Calculated properties

| Crystal | Space group | Case | measured | Theory | Remark | Result |
|---|---|---|---|---|---|---|
| Cu7 Zn1 | P2/m, #10 | -0.8% biaxial strain in the (001) plane | - | PBE+D3(BJ) | doubtful: it includes the strain energy of another functional's geometry | energy relative to the unstrained cell -4.236 meV/atom |
| N6 Nb1 Ti5 | P-3m1, #164 | +1.5% uniaxial strain along [1-100] | - | r²SCAN | - | volume 9.8 Å³/atom |
| Ge1 Hf1 O4 | Cmmm, #65 | +5.4% shear strain between [001] and [100] | - | PBE | - | calculated smallest direct gap 1.173 eV |
| Al5 Ga3 Se4 Te4 | - | two-dimensional structure, +0.8% biaxial strain in its plane | - | HSE06@PBE | doubtful | ionization energy 5.58 eV |
| Ba1 Cu1 P1 | P63/mmc, #194 | at 1 GPa | - | PBEsol | - | volume 22.4 Å³/atom |
| Al3 In2 N8 Sc3 | C2/m, #12 | - | - | PET-OMat-S (machine-learned potential) | - | bulk modulus 192 GPa |
| P1 Se3 Sn1 | P21/c, #14 | - | volume = 25.25 Å³/atom (diffraction) | PET-MAD-S 1.6 (machine-learned potential) | - | volume 26.7 Å³/atom |
| CrB-type NiB | - | - | - | LDA | - | density of states within about 0.2 eV of the Fermi level 0.272 states/eV per atom; mean Fermi velocity 4.840 10⁵ m/s |
| S1 Se1 Zn2 | R-3m, #166 | - | - | r²SCAN | - | volume 17.5 Å³/atom |
| O6 Pb2 Ti1 Zr1 | Pmm2, #25 | at 10 GPa | - | r²SCAN | - | lattice constant a 3.969 Å; lattice constant b 7.868 Å; lattice constant c 4.120 Å; density 8.383 g/cm³; mean distance to the nearest neighbour 2.029 Å; shortest distance from Zr to its first shell of neighbours 1.954 Å |
| α-Na2MoO4 | - | +0.5% uniaxial strain along [001] | unstrained Na2MoO4 (Fd-3m): optical gap = 4.57 eV (absorption edge from [F(R)hv]^2 plot, UV-Vis diffuse reflectance) | HSE06@PBE | - | calculated band gap 6.33 eV |
| YGaAl2N4 | Pm | - | - | PBEsol | - | volume 12.4 Å³/atom |
| Li1 P2 Se6 V1 | C2, #5 | - | - | rev-vdW-DF2 | - | formation energy -0.44 eV/atom |
| SnSi6C7 | R3m | -1.2% uniaxial strain along [0001] | - | PBEsol | - | volume 11.0 Å³/atom |
| Ge1 La3 N3 O2 | Fmm2, #42 | - | - | r²SCAN | - | volume 14.8 Å³/atom |
| C1 Nb1 Si1 Sn1 | Pmm2, #25 | - | - | PBEsol | - | formation energy 0.48 eV/atom |
| Hg2 Si2 Sr1 | Imm2, #44 | -1.2% biaxial strain in the (001) plane | - | PBE | - | volume 23.5 Å³/atom |
| Si7 Sn5 | P3m1, #156 | - | - | MACE-MPA-0 (machine-learned potential) | - | elastic constant C44 23.29 GPa; Poisson's ratio (Hill average) 0.322; Vickers hardness (empirical estimate) 4.017 GPa; longitudinal speed of sound in a polycrystal 4.937 km/s; transverse speed of sound in a polycrystal 2.530 km/s; elastic Debye temperature 283.7 K |
| Mo1 O6 W1 | P4/mmm, #123 | +1.5% biaxial strain in the (001) plane, other dimensions held | - | r²SCAN | - | lowest optical phonon at the zone centre (negative if imaginary) -445.4 cm⁻¹ |
| SnPb2Ge3 | I-4m2 | - | - | PBE | - | formation energy 0.18 eV/atom |
| Co6 Fe5 Ni1 Pt2 | P4mm, #99 | +1.5% uniaxial strain along [110] | - | PBEsol | - | mean transverse strain -0.488 % |
| O9 Pb3 Ti2 Zr1 | P4mm, #99 | +3% biaxial strain in the (001) plane | - | HSE06 | - | calculated band gap 2.99 eV |
| Mo1 Nb1 S8 W2 | P3m1, #156 | - | - | GFN1-xTB (tight binding) | - | volume 17.0 Å³/atom |
| Fe1 Mn1 Pt2 | Pmmm, #47 | - | - | MACE-MPA-0 (machine-learned potential) | - | bulk modulus 194 GPa |